LDA run on antiperovskite La3InN [Pm-3m], at 1 GPa finished: average volume per atom = 26 Å3/atom; vs experiment: La3InN (Pm-3m) at ambient pressure: volume = 26.96 Å³/atom (diffraction)
rev-vdW-DF2 run on PbMgLi2 [#225] finished: average volume per atom = 20 Å3/atom; vs experiment: volume = 19.49 Å³/atom (diffraction)
PBE+D3(BJ) run on Mg2GeSnN4 [Pc] finished: average volume per atom = 13 Å3/atom
PBE run on Sr4Co5As5 [Cmcm] finished: highest spin magnetic moment among all atomic sites = 1.330 μ_B
PBE run on MnSe [#225] (remark: without LO-TO splitting) finished: ω_max(Γ) = 158 cm-1
r2SCAN+rVV10 run on TiTaNb2Co8 [R3m] (remark: doubtful: it includes the strain energy of another functional's geometry) finished: E_f = 0.0 eV/atom
MS2 run on ordered ReO3-type ZrFeF6, on the lattice of MnZrF6 finished: DOS within ~0.2 eV of E_F = 0.841 states/eV per atom, spin polarisation near the Fermi level = -100 %, highest spin magnetic moment among all atomic sites = 3.643 μ_B
r2SCAN run on MoW3Si8 [#12] finished: DOS within ~0.4 eV of E_F = 0.096 states/eV per atom